With HSE06, we obtain for Nb<sub>4</sub>MoSi<sub>3</sub>C<sub>8</sub> (P3m1) a N(E) within ~0.4 eV of E<sub>F</sub> of 0.335 states/eV per atom.
Calculations on PdNb<sub>2</sub>Te<sub>6</sub> (C2/m) with r2SCAN+rVV10 yield a volume of 27.3 A^3/atom.
Calculations on In<sub>6</sub>PSb<sub>5</sub> (Pmmm) with v2-sregTM yield a calculated E<sub>g</sub> of 0.00 eV.
With GGA-PBEsol, we obtain for Zr<sub>6</sub>PdSe<sub>2</sub> (P-62m) (remark: without LO-TO splitting) a highest phonon wavenumber at q = 0 (without LO–TO splitting) of 234 cm⁻¹.
Calculations on LiBiSi<sub>2</sub>O<sub>6</sub> (R3) with GGA-PBEsol yield a m<sub>e</sub>* of 0.32 m_e.
With rSCAN, we obtain for Al<sub>2</sub>Ru (P4/mmm) a N(E) within ~0.4 eV of E<sub>F</sub> of 0.369 states/eV per atom.
With r²SCAN, we obtain for TaWMo<sub>4</sub>CuIr (Pmm2) ((010) biaxial strain, ε = +3%) (remark: doubtful: the average over energy may be far from the value at the Fermi level itself, and can even change the other way) a N(E) within ~0.2 eV of E<sub>F</sub> of 1.073 states/eV per atom.
With r²SCAN, we obtain for CoPtIr2Si4 (Pm) a calculated E<sub>g</sub> of 0.00 eV.
With HSE06, we obtain for SnHgSe<sub>2</sub> (P3m1) (remark: doubtful: it includes the strain energy of another functional's geometry) an E<sub>form</sub> of -0.21 eV per atom.
With HSE06, we obtain for PbSn<sub>2</sub>Se<sub>3</sub> (Immm) ((001) biaxial strain, ε = +2.25%) a volume of 28.8 A^3/atom.
With HSE06, we obtain for Cu<sub>3</sub>AsS<sub>4</sub> (P-43m) (+3% axial strain along [001] at fixed cross-section) a N(E) within ~0.2 eV of E<sub>F</sub> of 0.111 states/eV per atom.
Calculations on Na<sub>3</sub>P (trisodium phosphide) (Pm-3m) with revTPSS yield a volume of 41.9 A^3/atom. In the lab, Na3P (P63/mmc) shows a volume of 23.32 Å³/atom (165 K, diffraction).
Calculations on WFeNi<sub>6</sub> (P4/mmm) (at a pressure of 7.5 GPa) with r²SCAN yield a N(E) within ~0.2 eV of E<sub>F</sub> of 0.883 states/eV per atom, an electron spin polarization in an energy window around E<sub>F</sub> of -9.57 % and a maximum site-projected spin moment of 3.241 Bohr magnetons.
With r2SCAN+D3(BJ), we obtain for ZrTe<sub>5</sub> (zirconium pentatelluride) (Cmcm) (+2.25% [001]/[010] shear strain) an average nearest-neighbor distance ⟨d<sub>NN</sub>⟩ of 2.885 angstrom, a minimum first-shell coordination distance d<sub>min</sub> of Zr of 2.962 angstrom and a maximum first-shell bond length around zirconium of 2.997 angstrom.
With PET-OMat-S (machine-learned potential), we obtain for IrN2 (P21/c) (+1% uniaxial strain along [010], other dimensions held) an E<sub>strained</sub> − E<sub>unstrained</sub> of 2.394 meV atom⁻¹ and a σ<sub>uniaxial</sub> (tensile > 0) of 8.188 GPa.
Calculations on β-SnSe (Cmcm) with r2SCAN+rVV10 yield a maximum first-shell bond length around selenium of 3.005 angstrom.
With PET-OMAD-S (machine-learned potential), we obtain for ZrRuSi (P-62m) (+1.2% [1-100]/[0001] shear strain) an E<sub>strained</sub> − E<sub>unstrained</sub> of 0.832 meV atom⁻¹ and a shear stress component of 1.409 GPa.
Calculations on UPdGe (P-62m) with GGA-PBEsol yield a net magnetic moment μ of 0.82 μB per atom.
Calculations on CoIr3 (Pm-3m) (+1.2% biaxial strain in the (001) plane) with GGA-PBEsol yield a N(E) within ~0.2 eV of E<sub>F</sub> of 1.446 states/eV per atom, an average band velocity magnitude at E<sub>F</sub> of 3.942 10⁵ m/s, an E<sub>strained</sub> − E<sub>unstrained</sub> of 6.941 meV atom⁻¹ and a mean biaxial stress (tension positive) of 6.923 GPa.
With PET-MAD-S 1.6+D3(BJ) (machine-learned potential), we obtain for MgHg<sub>2</sub>ZnTe<sub>4</sub> (P-4m2) a frequency of the lowest Γ-point optical mode (negative values denote imaginary frequencies) of 21.17 cm⁻¹.
Calculations on CaMnAsH (P4/nmm) (at a pressure of 5 GPa) with r²SCAN yield a N(E) within ~0.2 eV of E<sub>F</sub> of 0.375 states/eV per atom, an electron spin polarization in an energy window around E<sub>F</sub> of -15.68 % and a maximum site-projected spin moment of 2.193 Bohr magnetons.
Calculations on NdNiAl<sub>2</sub> (Cmcm) (-2% [001] uniaxial strain) with r²SCAN yield a net magnetic moment μ of 0.88 μB per atom.
With PBE0, we obtain for Pb<sub>4</sub>H<sub>8</sub>N<sub>2</sub>S<sub>2</sub> (C2/c) a calculated minimum direct energy gap of 2.936 eV.
With r²SCAN, we obtain for Rb<sub>2</sub>Ga<sub>2</sub>PbSn (P4mm) a D<sub>calc</sub> of 5.275 g/cm^3, an average nearest-neighbor distance ⟨d<sub>NN</sub>⟩ of 3.129 angstrom, a length of lattice vector a of 4.793 angstrom, a lattice parameter c of 8.717 angstrom and an average distance from the Ga site to its 12 nearest neighbors of 3.351 angstrom.
With r2SCAN-L, we obtain for thiourea (thiocarbamide) (Pnma) (at a pressure of 3 GPa) a calculated E<sub>g</sub> of 3.21 eV.
Calculations on Hf<sub>2</sub>MoS<sub>6</sub> (R-3) (at a pressure of 2 GPa) with r2SCAN+D3(BJ) yield an electron spin polarization in an energy window around E<sub>F</sub> of 99.52 % and a maximum site-projected spin moment of 1.610 Bohr magnetons.
Calculations on α-bismuth trioxide (P2<sub>1</sub>/c) (under biaxial strain of +4.5% in the (001) plane, other dimensions fixed) with GGA-PBEsol yield a calculated minimum direct energy gap of 2.455 eV. As measured, unstrained Bi2O3 (β, tetragonal, P-421c) has a band gap of 2.58 eV.
With PET-OMat-S (machine-learned potential), we obtain for Au<sub>2</sub>InBi<sub>2</sub> (P6<sub>3</sub>/mmc) an elastic stiffness constant C<sub>11</sub> of 60.48 GPa, an elastic stiffness constant C<sub>12</sub> of 57.44 GPa, an elastic stiffness constant C<sub>13</sub> of 42.40 GPa, an elastic stiffness constant C<sub>33</sub> of 73.32 GPa and an elastic stiffness constant C<sub>44</sub> of -14.67 GPa.
With MACE-MPA-0 (machine-learned potential), we obtain for MgSc<sub>2</sub>SiO<sub>6</sub> (R-3) an E<sub>form</sub> of -3.20 eV per atom.
With PET-MAD-S 1.6 (machine-learned potential), we obtain for MoSiGe (P3<sub>2</sub>12) ((11-20) biaxial strain, ε = -0.75%) a volume of 13.9 A^3/atom.
Calculations on ScGe3BiTe6 (R3m) (at 2 GPa) with r2SCAN+rVV10 yield a volume of 28.1 A^3/atom.
With GGA-PBEsol, we obtain for Sc2Al3BN6 (R3) (+1% biaxial strain in the (0001) plane) a length of lattice vector a of 5.534 angstrom, a lattice parameter c of 14.49 angstrom, a D<sub>calc</sub> of 3.443 g/cm^3, an average nearest-neighbor distance ⟨d<sub>NN</sub>⟩ of 1.808 angstrom, a minimum first-shell coordination distance d<sub>min</sub> of B of 1.595 angstrom and a maximum first-shell bond length around boron of 1.743 angstrom.